MnCa2O3 (Immm), uniaxial [010] strain of +3.6%
functional: WC
calculated band gap: 1.62 eV

Hf4NiGaN2 (P-6m2)
functional: PET-OMat-S (machine-learned potential)
bulk modulus B: 163 GPa

GaFe5Si2 (I4/mmm)
functional: LDA
bulk modulus B: 270 GPa

CuK5As2 (R-3m)
functional: LDA
calculated band gap: 0.43 eV

Ta2Li2SeTe3 (P3m1), at 4 GPa
functional: r2SCAN
bulk modulus B: 78 GPa

Be2SSe (I-42d), -3% (100) biaxial strain
functional: HSE06
calculated min. direct gap: 3.362 eV
harmonic mean of the directional hole effective masses: 0.400 m_e
E(ε) − E(0): 15.68 meV per atom
half-trace of the in-plane stress tensor (compression negative): -5.543 GPa

GaB2NP2 (P3m1)
functional: r2SCAN
mean atomic volume: 11.8 Å³ per atom

β-TaLi3O4, uniaxial [100] strain of -3%
functional: PBEsol
mean atomic volume: 9.2 Å³ per atom
experimental value: unstrained TaLi3O4 (C2/c): volume = 9.39 Å³/atom (diffraction)

Au4Sc4TeSe7 (Pm)
functional: PBEsol
formation energy per atom: -0.88 eV per atom

L12 TiPd3 (Pm-3m), -2% biaxial strain in the (111) plane
functional: LDA
D(E) averaged from about 0.2 eV below to about 0.2 eV above EF: 0.573 states/eV per atom
mean Fermi velocity ⟨vF⟩: 2.086 10⁵ m/s
E(ε) − E(0): 18.11 meV per atom
half-trace of the in-plane stress tensor (compression negative): -10.89 GPa

Al4Ni2CoIr (Pmm2)
functional: PET-OMat-S (machine-learned potential)
mean atomic volume: 12.5 Å³ per atom

Al3Ir4Fe (P4/mmm)
functional: PBEsol
bulk modulus B: 250 GPa